Simulation summary

r2SCAN run on Cs2SrBr4 (cesium strontium bromide) (No. 139) finished: E_form = -2.20 eV per atom
r2SCAN run on LaNi2Rh3 (Cmmm) (remark: the magnetic order is undecided) finished: maximum local magnetic moment = 0.59 Bohr magnetons, volume magnetization μ0M = 0.00 T, abs(P(EF)) = 0.00 %, energy of the lowest non-ferromagnetic order relative to the ferromagnetic state = -3.2 meV per magnetic atom
r²SCAN+D4 run on CuTa2S4 (copper tantalum sulfide) (No. 62), (001) facet finished: vacuum work function = 4.53 eV
DD-r²SCANH with spin-orbit coupling run on RbLi2PSe4 (I-42m) finished: calculated bandgap energy = 3.10 eV
derived from r²SCAN, and from the RPA on the lowest face (on RPBE's orbitals, with r²SCAN's relaxation) run on B2 FeSi finished: shear modulus times atomic spacing, normalized by the random-phase approximation (RPA) surface energy = 16.9
r²SCAN, against HSE06's band edges run on Ag2ZnIn2S5 (Cm), P on S's site finished: EA − EV = 0.76 eV, deepest defect level measured from the nearest band edge = 0.49 eV, defect emission peak energy = 0.58 eV, classical capture barrier height in the configuration coordinate diagram = 0.48 eV
r2SCAN run on Y3SnN2 (yttrium tin nitride) (No. 194), (10-10) facet finished: vacuum work function = 2.79 eV
HSE06 run on Sr2BiRuO6 (strontium bismuth ruthenium oxide) (No. 12) finished: calculated bandgap energy = 1.23 eV
HSE06 run on InS (indium sulfide) (No. 58) finished: calculated smallest valence-to-conduction band separation at the same k-point = 2.55 eV; vs experiment: smallest direct gap 2.44 eV (single crystal, 300 K, optical measurements)
r²SCAN+rVV10 run on scheelite-type KTcO4 (I41/a) finished: ρ = 3.43 g cm⁻³, ΔE vs. competing phases = -155 meV per atom, cohesion energy = 5.01 eV per atom
the study of adsorption in HSE06+D4 (starting from r²SCAN's structures) run on chalcopyrite MgSiP2 (No. 122), (110) facet, slab: large finished: CO adsorption energy (HSE06+D4) = -0.62 eV
r2SCAN run on SrBPO5 (No. 152) finished: net spin moment = 0.00 μB per atom